CaPb3Mo2O10 (space group Pmm2)
functional: rev-vdW-DF2
volume: 18.1 Å³/atom

SrNiSi (space group P213)
functional: SevenNet-0 (machine-learned potential)
shear modulus (Hill average): 20.07 GPa
Young's modulus (Hill average): 54.93 GPa
elastic constant C11: 94.13 GPa
elastic constant C12: 57.40 GPa
elastic constant C44: 21.29 GPa
Poisson's ratio (Hill average): 0.368

monoclinic YS2 (space group C2/m, No. 12), (010) facet, d_slab = 4.3 Å
functional: HISS+SOC
electron affinity: 2.91 eV

D019 Fe3Sn
functional: LAK
density of states within about 0.4 eV of the Fermi level: 0.472 states/eV per atom
spin polarisation near the Fermi level: -38.31 %
largest spin moment on one atom: 2.859 μB
experimental value: ordered moment = 2.2 μB (for Fe, saturation magnetisation)

cubic Mg3BeC2 (space group Pn-3m, No. 224)
functional: SG4
remark: doubtful: the cell and its end members may not have kept one structure
energy of mixing from Mg2C and Be2C in the Fm-3m structure: 243.6 meV/atom

LiH3Si2O6 (space group Fdd2)
functional: GGA-PBEsol
computed band gap: 5.37 eV

tetragonal LaRu2Si2N (space group I4/mmm, No. 139), (100) facet, d_slab = 4.1 Å
functional: r2SCAN+SOC
remark: doubtful
density of states within about 0.2 eV of the Fermi level: 0.396 states/eV per atom

cubic Sr2MoAlO6 (space group Fm-3m, No. 225), Va_{Al} (q = 0) defect, calculated in a cell of 40 atoms
functional: DFT-LDA
density of states within about 0.4 eV of the Fermi level: 0.170 states/eV per atom
net spin moment of the cell: 0.002 μB
largest spin moment on one atom: 0.000 μB

Ni3Cu4 (space group C2/m), (100) surface, 5.4 Å film
functional: r²SCAN
surface energy: 2.20 J/m2

rhombohedral NbMo7 (space group R-3m, No. 166), Va_{Nb} (q = 0) defect, 32-site supercell, μ_Mo at the Mo-rich limit
functional: r2SCAN+SOC
remark: doubtful: it includes the strain energy of another functional's geometry
formation energy: 3.25 eV

cubic MnPtCuAl (space group F-43m, No. 216), (110) facet, d_slab = 10.6 Å
functional: DFT-LDA
net magnetic moment: 0.93 μB/atom

monoclinic AgMnBr3 (space group C2/m, No. 12), Va_{Ag} (q = 0) defect, calculated in a cell of 30 atoms
functional: DD-r2SCANH
computed widest gap near the Fermi level: 3.887 eV
computed gap between filled and empty levels: 0.000 eV
net spin moment of the cell: 29 μB
largest spin moment on one atom: 4.553 μB

Sc3PdGa2 (space group P4/mmm), (101) surface, 9.4 Å film
functional: GGA-PBEsol
work function: 3.64 eV

Ga3AlPAs3 (space group Pmm2), Sn substituting for Ga (next to 3 As and 1 P), 1 in 12
functional: r²SCAN
lattice constant a: 3.993 Å
lattice constant b: 8.024 Å
lattice constant c: 5.664 Å
mean distance from the doped site to its 4 nearest neighbours: 2.629 Å
change in volume per atom: 2.418 %

tetragonal Ba4ZnAl (space group P4/mmm, No. 123), Va_{Zn} (q = 0) defect, calculated in a cell of 24 atoms
functional: GGA-PBEsol
density of states within about 0.4 eV of the Fermi level: 1.043 states/eV per atom

hexagonal ordered W0.75Mo0.25C (space group P-6m2, No. 187)
functional: r²SCAN
lattice constant a: 2.912 Å
lattice constant c: 11.33 Å
density: 13.89 g/cm³
mean distance to the nearest neighbour: 2.197 Å
shortest distance between two atoms: 2.195 Å